First-principles data

Ba4PO [P2/m] by MACE-MPA-0 (machine-learned potential) (remark: without LO-TO splitting) => highest zone-center phonon 208 cm-1
monoclinic AlF6Pt [#12] by vdW-DF-cx (remark: without LO-TO splitting) => highest zone-center phonon 652 cm-1
orthorhombic Al3As5GaIn [#44], lattice fixed to that of InGaAl3P5 by GGA-PBEsol (remark: without LO-TO splitting) => highest zone-center phonon 419 cm-1
trigonal Al2O9Sr3Ti [#164], +1% biaxial strain in (0001), no Poisson relaxation by r²SCAN (remark: without LO-TO splitting) => highest zone-center phonon 735 cm-1
orthorhombic ordered Hf0.5Ti0.5Ni3 [#65] by SevenNet-0 (machine-learned potential) (remark: without LO-TO splitting) => highest zone-center phonon 261 cm-1
monoclinic La4S3SeTe3 [#5], lattice fixed to that of Y4Te3SeS3 by GGA-PBEsol (remark: without LO-TO splitting) => highest zone-center phonon 347 cm-1
tetragonal NbTiZn2 [#123], under uniaxial strain of -1% in the [100] direction by HSE12 (remark: without LO-TO splitting) => highest zone-center phonon 295 cm-1
cinnabar-phase cadmium telluride, under uniaxial strain of +1% in the [1-100] direction by r²SCAN (remark: without LO-TO splitting) => highest zone-center phonon 160 cm-1 [observed: unstrained CdTe (F-43m): highest zone-centre phonon 141 cm⁻¹ (Raman scattering)]
rhombohedral AlInS3 [#161], under uniaxial strain of -3% in the [0001] direction by r²SCAN (remark: without LO-TO splitting) => highest zone-center phonon 381 cm-1
trigonal Cd2Hg4STe5 [#156], under uniaxial strain of +1.5% in the [1-100] direction by r²SCAN (remark: without LO-TO splitting) => highest zone-center phonon 262 cm-1
cubic AgCuInZn [#216] by PET-OMAD-S (machine-learned potential) (remark: without LO-TO splitting) => highest zone-center phonon 156 cm-1
tetragonal CuPtW [#107] by MACE-MPA-0 (machine-learned potential) (remark: without LO-TO splitting) => highest zone-center phonon 215 cm-1
orthorhombic AlRhRu [#63] by GGA-PBEsol (remark: without LO-TO splitting) => highest zone-center phonon 356 cm-1
orthorhombic In2MoO8Te [#65] by r²SCAN (remark: without LO-TO splitting) => highest zone-center phonon 778 cm-1
In4S5Te [C2/m] by MACE-MPA-0 (machine-learned potential) (remark: without LO-TO splitting) => highest zone-center phonon 294 cm-1
tetragonal AsCaMg2N [#123] by GGA-PBEsol (remark: without LO-TO splitting) => highest zone-center phonon 515 cm-1
rhombohedral AsISr2 [#166], under uniaxial strain of -1.5% in the [1-100] direction by GGA-PBEsol (remark: without LO-TO splitting) => highest zone-center phonon 157 cm-1
tetragonal Fe2IrZn [#123] by r²SCAN (remark: without LO-TO splitting) => highest zone-center phonon 270 cm-1
tetragonal AgHg2InS4 [#121], under uniaxial strain of +1% in the [001] direction by PET-MAD-S 1.6 (machine-learned potential) (remark: without LO-TO splitting) => highest zone-center phonon 297 cm-1
rhombohedral BrH3S [#160], +3% [1-100] uniaxial strain, lateral dimensions fixed by HSE06+D3 (remark: without LO-TO splitting) => highest zone-center phonon 2255 cm-1
SiAs [I4mm] by r²SCAN (remark: without LO-TO splitting) => highest zone-center phonon 348 cm-1
V2W [I4/mmm] by GGA-PBEsol (remark: without LO-TO splitting) => highest zone-center phonon 283 cm-1
tetragonal Al3InLa [#107] by GGA-PBEsol (remark: without LO-TO splitting) => highest zone-center phonon 333 cm-1
monoclinic HfMg3N6Ti2 [#12] by PET-OMat-S (machine-learned potential) (remark: without LO-TO splitting) => highest zone-center phonon 683 cm-1
trigonal ordered LiSe0.75S0.25 [#156], +5.4% [0001]/[11-20] shear strain by r²SCAN (remark: without LO-TO splitting) => highest zone-center phonon 357 cm-1
orthorhombic Nb4Pt [#69] by r²SCAN (remark: without LO-TO splitting) => highest zone-center phonon 208 cm-1
rhombohedral Cl3GeH4N [#146], at a pressure of 0.5 GPa by vdW-DF2 (remark: without LO-TO splitting) => highest zone-center phonon 3287 cm-1
Bi3PS2 [Immm] by r²SCAN (remark: without LO-TO splitting) => highest zone-center phonon 213 cm-1
hexagonal Mg2PtZn [#194] by GGA-PBEsol (remark: without LO-TO splitting) => highest zone-center phonon 332 cm-1
hexagonal AlS (aluminum monosulfide) [#194], at a pressure of 6 GPa by PET-OMAD-S+D3(BJ) (machine-learned potential) (remark: without LO-TO splitting) => highest zone-center phonon 545 cm-1
α-PtTi, under uniaxial strain of +4.5% in the [001] direction by HSE (remark: without LO-TO splitting) => highest zone-center phonon 263 cm-1
trigonal CrSe4Te2W2 [#156], under uniaxial strain of -2.4% in the [0001] direction by r2SCAN+rVV10 (remark: not the ground state; doubtful; without LO-TO splitting) => highest zone-center phonon 350 cm-1